## TiNiGe [Pnma, No. 62], +2.4% isotropic strain within the (010) plane
DFT (PBEsol) results
length of lattice vector a: 6.327 Å
lattice parameter b: 3.621 Å
c: 7.244 Å
crystallographic density Dx: 7.172 g/cm³
average nearest-neighbor distance: 2.434 Å
min. Ni–1NN distance: 2.350 Å
observed: TiNiGe (Pnma): a = 6.244, b = 3.747, c = 7.147 Å (powder, experimental cell quoted from ICSD 53862, on the paper's own axes); unstrained TiNiGe (NiTiSi type, Pnma): density = 7.11 g/cm³ (293 K, X-ray density, X-ray diffraction)

## GdFeNi3B [P6/mmm, No. 191]
PBE+U results
length of lattice vector a: 5.035 Å
c: 6.984 Å

## KCaCO3F [P-6m2, No. 187], -2% isotropic strain within the (0001) plane
r2SCAN meta-GGA results
length of lattice vector a: 4.984 Å
c: 4.512 Å
crystallographic density Dx: 2.706 g/cm³
average nearest-neighbor distance: 1.774 Å
min. K–1NN distance: 2.760 Å
maximum first-shell bond length around potassium: 2.878 Å
observed: unstrained KCaCO3F (P-6m2): a = 5.101, c = 4.455 Å (295 K, diffraction)

## Mg3N2O8 [P21/c, No. 14]
DFT (PBE) results
length of lattice vector a: 4.671 Å
lattice parameter b: 8.420 Å
c: 8.592 Å
crystallographic density Dx: 2.676 g/cm³
average nearest-neighbor distance: 1.533 Å
conventional unit cell angle β: 122.8 degrees

## Na6CSe [P-6m2, No. 187]
DFT (PBEsol) results
length of lattice vector a: 4.866 Å
c: 8.746 Å
crystallographic density Dx: 2.120 g/cm³
average nearest-neighbor distance: 2.659 Å

## PdAu6AgIn2 [P3m1, No. 156], at 1 gigapascals
DFT (PBE) results
length of lattice vector a: 4.548 Å
c: 11.43 Å
crystallographic density Dx: 13.19 g/cm³
average nearest-neighbor distance: 2.749 Å
min. Pd–1NN distance: 2.764 Å
maximum first-shell bond length around palladium: 3.148 Å

## Co2SnPO7 [Cm, No. 8]
PBE+U results
length of lattice vector a: 6.632 Å
lattice parameter b: 8.069 Å
c: 5.419 Å
conventional unit cell angle β: 108.9 degrees

## LaCuOSe [P4/nmm], +1% biaxial strain in the (110) plane
DFT (PBE) results
length of lattice vector a: 4.081 Å
c: 8.931 Å
crystallographic density Dx: 6.641 g/cm³
average nearest-neighbor distance: 2.461 Å
min. Se–1NN distance: 2.534 Å
maximum first-shell bond length around selenium: 2.534 Å
observed: unstrained LaCuOSe (P4/nmm): a = 4.067, c = 8.797 Å (powder, X-ray diffraction)

## HfPtSe4 [P2/m, No. 10]
PBE+D3(BJ) results
length of lattice vector a: 5.895 Å
lattice parameter b: 3.738 Å
c: 6.102 Å
crystallographic density Dx: 8.520 g/cm³
average nearest-neighbor distance: 2.574 Å
conventional unit cell angle β: 92.20 degrees

## SiGa [I-4m2, No. 119]
DFT-LDA results
length of lattice vector a: 4.921 Å
c: 2.663 Å
crystallographic density Dx: 5.038 g/cm³
average nearest-neighbor distance: 2.549 Å
shortest interatomic distance involving Ga: 2.549 Å

## Ti3V2CN4 [R3m], at 6 GPa
DFT (PBEsol) results
length of lattice vector a: 2.928 Å
c: 35.86 Å
crystallographic density Dx: 5.867 g/cm³
average nearest-neighbor distance: 2.059 Å
min. N–1NN distance: 2.040 Å
maximum first-shell bond length around nitrogen: 2.099 Å

## Cs3KRb2Cl3Br3 [Cmm2], +3.6% biaxial strain in the (010) plane
DFT (PBE) results
length of lattice vector a: 6.115 Å
lattice parameter b: 17.18 Å
c: 8.684 Å
crystallographic density Dx: 3.477 g/cm³
average nearest-neighbor distance: 3.525 Å
min. Rb–1NN distance: 3.488 Å